Computed values

ErAgGe in P-62m, hexagonal; r2SCAN; volume 20.1 Å³/atom; vs experiment: volume = 20.03 Å³/atom (diffraction)
HfMn6GaGe5 in P6mm, hexagonal; r2SCAN; volume 14.1 Å³/atom
Sc2Mo3O12 in Pbcn, orthorhombic; r2SCAN; volume 18.2 Å³/atom
Tm2Pd3In in P-3m1; r2SCAN; volume 19.2 Å³/atom